1. Y2(CO3)3 (Cm): HSE06, of the electrons alone, at long wavelengths refractive index anisotropy (Δn) 0.133, optical refractive index 1.682
2. Tl2HgSnSe4 (I-42m): r2SCAN, of the electrons alone refractive index anisotropy (Δn) 0.233, optical refractive index 3.045
3. Mg3BN3 (P-6m2): r2SCAN, of the electrons alone refractive index anisotropy (Δn) 0.223, optical refractive index 1.958
4. LaIO4 (Pc): r2SCAN, of the electrons alone, at long wavelengths refractive index anisotropy (Δn) 0.097, optical refractive index 2.067
5. KGeI3 (Pnma): r2SCAN, of the electrons alone, at long wavelengths refractive index anisotropy (Δn) 0.282, optical refractive index 2.336
6. mixed-valence perovskite CsAuBr3: r2SCAN, of the electrons alone, at long wavelengths refractive index anisotropy (Δn) 1.961, optical refractive index 3.480
7. ilmenite NaSbO3 (R-3): r2SCAN, of the electrons alone, at long wavelengths refractive index anisotropy (Δn) 0.203, optical refractive index 1.765 [experimental value: size of the birefringence 0.21 (at 589 nm, optically negative, rotary compensator), refractive index 1.75 (powder, commercial grade, about 95% pure)]
8. Rb2MoSe4 (Pnma): r2SCAN, of the electrons alone, at long wavelengths refractive index anisotropy (Δn) 0.159, optical refractive index 2.236
9. BaAc2Te4 (I-42d): r2SCAN, of the electrons alone, at long wavelengths refractive index anisotropy (Δn) 0.033, optical refractive index 2.848
10. Li3TlCl6 (C2): r2SCAN, of the electrons alone, at long wavelengths refractive index anisotropy (Δn) 0.031, optical refractive index 1.831
11. RhVO4 (I41md): r2SCAN, of the electrons alone, at long wavelengths refractive index anisotropy (Δn) 0.204, optical refractive index 3.971
12. Cs2Hg3Sn2S8 (P-1): r2SCAN, of the electrons alone, at long wavelengths refractive index anisotropy (Δn) 0.175, optical refractive index 2.255
13. ZrTi2S6 (C2/m): r2SCAN, of the electrons alone, at long wavelengths refractive index anisotropy (Δn) 1.327, optical refractive index 3.498
14. SnB2O3F2 (P31m): r2SCAN, of the electrons alone, at long wavelengths refractive index anisotropy (Δn) 0.027, optical refractive index 1.822
15. NaLiI2 (Pna21): r2SCAN, of the electrons alone, at long wavelengths refractive index anisotropy (Δn) 0.013, optical refractive index 1.670
16. TlGeI2Cl (Cm): r2SCAN, of the electrons alone, at long wavelengths refractive index anisotropy (Δn) 0.873, optical refractive index 2.804